First-principles data

GdCoGaAl3 in Pmma
functional: PBE+U
volume: 17.2 Å³ per atom

trigonal AlAsGa2In3N5 in P3m1, at 2 GPa
functional: PBEsol
volume: 14.8 Å³ per atom

orthorhombic FeOF (iron oxyfluoride) in Pmn21
functional: r²SCAN
calculated minimum direct band gap: 1.833 eV

monoclinic HfO8Sn2Zr in Pm
functional: PBEsol
remark: doubtful
harmonic average of the effective mass of holes over crystal directions: 7.468 m_0

Ga4Se3S in P3m1
functional: PET-OMat-S+D3(BJ) (machine-learned potential)
formation enthalpy: -0.59 eV/atom

monoclinic Cd6Se5Te in Cm
functional: MACE-MPA-0 (machine-learned potential)
formation enthalpy: -0.61 eV/atom

orthorhombic IrO4Pt in Cmmm, -1% uniaxial strain along [100]
functional: PBE
electronic density of states near the Fermi level (within about 0.2 eV): 0.692 states/eV per atom
ΔE vs. the undeformed cell: 1.418 meV per atom
uniaxial stress (tension positive): -3.883 GPa

orthorhombic Br2CsISn in Amm2
functional: r²SCAN
formation enthalpy: -1.38 eV/atom

ZrSi3O8 in C2/m
functional: HSE06
calculated minimum direct band gap: 4.864 eV

trigonal CHfSiSn in P3m1
functional: PBE
formation enthalpy: 0.51 eV/atom

FeB-type TiSi in Pnma
functional: WC
electronic density of states near the Fermi level (within about 0.2 eV): 0.312 states/eV per atom

orthorhombic Al2N4ScY in Pmm2, -4.5% uniaxial strain along [100]
functional: PET-OMAD-S (machine-learned potential)
ΔE vs. the undeformed cell: 30.79 meV per atom
uniaxial stress (tension positive): -21.16 GPa

trigonal Co2RuSi6 in P-3m1
functional: MACE-MPA-0 (machine-learned potential)
bulk modulus B0: 173 GPa

Mg2SSe in P-4m2
functional: PBE
volume: 24.9 Å³ per atom

trigonal GeSi in P-3m1
functional: PW91
volume: 22.0 Å³ per atom

monoclinic AlAs6Ga2In3 in C2
functional: PET-OMat-S (machine-learned potential)
volume: 26.6 Å³ per atom

hexagonal La2Si3Y2 in P-6m2
functional: r²SCAN
lattice parameter a: 4.772 Å
lattice constant c: 11.24 Å
density: 4.043 g/cc
avg. NN distance rNN: 2.789 Å
shortest Y–X distance (X in the first shell): 2.755 Å
longest Y–neighbour distance in the first coordination sphere: 3.020 Å

PbSnS2 in R-3m, +1% biaxial strain in the (11-20) plane
functional: PET-OMat-S (machine-learned potential)
ΔE vs. the undeformed cell: 1.562 meV per atom
average in-plane normal stress (+ tensile, − compressive): 0.937 GPa

tetragonal HgSTeZn in P4/mmm
functional: PBEsol
density: 8.000 g/cc
avg. NN distance rNN: 2.728 Å
lattice parameter a: 4.024 Å
lattice constant c: 5.455 Å
mean Zn-site bond distance (CN = 6): 2.806 Å

rhombohedral AgAsClNi in R3m
functional: PET-OMat-S (machine-learned potential)
elastic stiffness c44: 9.97 GPa
polycrystalline Poisson's ratio ν (Hill average): 0.400
polycrystalline longitudinal sound velocity: 3.555 km s⁻¹
transverse sound velocity vt of the polycrystalline aggregate: 1.454 km s⁻¹
Debye temperature ΘD from the average sound velocity: 185.2 K

monoclinic MoTe4W in C2/m
functional: rev-vdW-DF2
volume: 25.4 Å³ per atom

monoclinic Nb3Pd4Si4W in Pm
functional: MACE-MPA-0 (machine-learned potential)
bulk modulus B0: 218 GPa

HfV3O8 in C2/m
functional: LDA
formation enthalpy: -3.16 eV/atom

orthorhombic O4TaV in Pmn21
functional: SevenNet-0 (machine-learned potential)
GH: 55.53 GPa
VRH Young's modulus: 145.8 GPa
polycrystalline Poisson's ratio ν (Hill average): 0.312
polycrystalline longitudinal sound velocity: 5.392 km s⁻¹
transverse sound velocity vt of the polycrystalline aggregate: 2.817 km s⁻¹
Debye temperature ΘD from the average sound velocity: 413.2 K

CuCrTiTe4 in Ima2
functional: MACE-MPA-0 (machine-learned potential)
remark: doubtful; without LO-TO splitting
highest Γ-point phonon frequency: 219 cm⁻¹

tetragonal CuSe (copper(II) selenide) in P4/nmm
functional: rev-vdW-DF2
volume: 18.9 Å³ per atom
observed: CuSe (P63/mmc): volume = 19.31 Å³/atom (diffraction)

orthorhombic CSi2Sn in Pmm2
functional: PBE
formation enthalpy: 0.51 eV/atom

Sc5In2N7 in R-3m
functional: PET-OMat-S (machine-learned potential)
bulk modulus B0: 182 GPa

monoclinic Cl8Ge3 in P21/c
functional: rev-vdW-DF2
lattice parameter a: 6.898 Å
b-axis length: 6.279 Å
lattice constant c: 13.23 Å
density: 3.115 g/cc
avg. NN distance rNN: 2.368 Å
cell angle beta (conventional cell): 111.2 degrees

tetragonal Al6Cu2Ru in I4/mmm, at 4.5 GPa
functional: r²SCAN
electronic density of states near the Fermi level (within about 0.2 eV): 0.398 states/eV per atom

α-cristobalite silica in P41212
functional: PET-OMat-S (machine-learned potential)
volume: 15.3 Å³ per atom
observed: volume = 14.36 Å³/atom (301 K, diffraction)

MgCo2Sn2S2 in C2/m, -3% biaxial strain in the (001) plane
functional: PET-OMat-S (machine-learned potential)
ΔE vs. the undeformed cell: 11.01 meV per atom
average in-plane normal stress (+ tensile, − compressive): -3.583 GPa